Computed values

crystal  space group  method  remark  static dielectric constant  observed
Mg3Zn3Te5Se  P31m  PBEsol  doubtful  10  -
Ga4P2SbAs  I-4  r2SCAN+D3(BJ)-ATM  doubtful  13  -
α-PbO2-type germania  -  PBEsol  -  14  GeO2 (P42/mnm): static permittivity 14.5 (single crystal, in the basal plane, infrared reflectance)
Li4SO  P4/mmm  PBE  -  13  -
zinc-blende AlAs  F-43m  PBEsol  -  12  static permittivity 10.06 (zincblende)
Ge3Si3N8  P31c  PBEsol  -  9  -
MgCdZnO3  P3m1  PBE  doubtful  10  -
Ga2PAs  Cm  PBEsol  doubtful  14  -
Mg2ZrO4  I-42d  PBEsol  -  11  -